First-principles data

| compound | space group | case | theory | compression modulus [GPa] | experiment |
|---|---|---|---|---|---|
| zinc(II) oxide (ZnO) | - | - | DFT (PBEsol) | 146 | bulk modulus 139.4 GPa (adiabatic) |
| K₄SnP₂ | R3̄m, rhombohedral | - | DFT (PBEsol) | 16 | - |
| BaSrHf₂O₆ | Fm3̄m, cubic | - | SevenNet-0 (machine-learned potential) | 165 | - |
| aluminium antimonide (AlSb) | - | - | DFT (PBE) | 49 | bulk modulus 56 GPa |
| BaSrGa2As2 | Pm | - | MACE-MPA-0 (machine-learned potential) | 44 | - |
| GaAl₃N₂P₂ | Pm, monoclinic | - | DFT (PBE) | 120 | - |
| FeCo | Pm-3m | on the lattice of TiCo | DFT (PBE) | 91 | unstrained FeCo (Pm-3m): bulk modulus 188 GPa (300 K) |
| ZrPtGe | F4̄3m, cubic | - | DFT (PBEsol) | 159 | - |